Relaxed structures from a DFT study of interstitial H in MoS2 (R3m)

They can include metastable forms and reference structures, such as a clean host or a free molecule. Learned potentials proposed many of the starting structures, and made any amorphous part.

A periodic cell (HMo16S32, charge -1), relaxed in r2SCAN+rVV10 with forces of up to 0.10 eV/Å left:
49
Lattice="6.3508 -3.6667 -6.1949 0 7.3333 -6.1949 6.3508 3.6667 6.1949" pbc="T T T"
H 7.337 2.986 -8.818
S 6.44 3.59 -7.891
S 7.924 0.913 -7.751
S 3.187 3.679 -7.721
S 9.512 3.661 -7.746
S 4.754 6.376 -7.717
S 11.094 6.412 -7.749
Mo 7.922 -0.923 -6.192
Mo 6.344 1.843 -6.206
Mo 9.507 1.826 -6.193
Mo 7.903 4.568 -6.217
Mo 11.106 4.575 -6.194
Mo 6.332 7.33 -6.184
Mo 9.502 7.326 -6.197
Mo 4.71 4.597 -6.07
S 1.578 6.419 -4.675
S 6.334 -1.837 -4.642
S 4.742 0.915 -4.643
S 7.915 0.918 -4.636
S 3.118 3.652 -4.599
S 6.339 3.661 -4.626
S 9.497 3.67 -4.648
S 7.921 6.415 -4.637
S 11.097 6.413 -4.645
S 4.739 6.451 -4.598
S 7.911 -0.914 -1.558
S 3.158 1.831 -1.557
S 6.327 1.821 -1.554
S 9.504 1.831 -1.554
S 12.686 1.834 -1.562
S 4.746 4.579 -1.554
S 7.921 4.59 -1.554
S 6.341 7.323 -1.564
S 7.926 10.07 -1.563
S 11.085 4.585 -1.546
Mo 3.162 0.002 -0.005
Mo 12.69 -0.005 -0.011
Mo 4.746 2.746 0
Mo 7.912 2.748 -0.003
Mo 11.099 2.746 -0.003
Mo 6.332 5.494 0.001
Mo 9.496 5.505 0.011
Mo 7.912 8.24 0.005
S 9.504 1.831 1.55
S 3.156 1.835 1.559
S 6.335 1.836 1.56
S 4.743 4.579 1.556
S 7.913 4.574 1.56
S 6.323 7.328 1.562
